orthorhombic PdSe$_2$ was studied in r²SCAN0, where its computed direct band gap equals 2.57 eV.
In the lab, HoIr2 (Fd-3m) shows a = 7.503 Å (diffraction). cubic Laves phase HoIr$_2$ was studied in rev-vdW-DF2, where its lattice parameter a equals 7.515 Å.
YAu3 [Pmmn] was studied in PBE0, where its lattice parameter a equals 5.019 Å, its b-axis lattice constant equals 6.190 Å and its c equals 5.116 Å.
Within BLYP, Ba$_2$CuO$_6$Te [No. 12] (remark: it relaxed far from the starting structure; without LO-TO splitting) is found to have an ω$_{max}$(Γ) of 604 cm-1.
Within BEEF-vdW, with its ensemble's spread, Heusler Ni2VSn [Fm-3m] is found to have a heat of formation of -0.1 eV per atom.
Within BLYP, CrP$_4$ [No. 15] (remark: in its own antiferromagnetic order) is found to have a total magnetic moment per atom of 0.0 μ_B/atom.
KYbSiS4 [P21] (on the r2SCAN structure) was studied in r²SCAN0, where its computed direct band gap equals 3.67 eV.
Within r²SCAN0, delafossite AlCuO$_2$ [No. 166] is found to have a heat of formation of -2.4 eV per atom.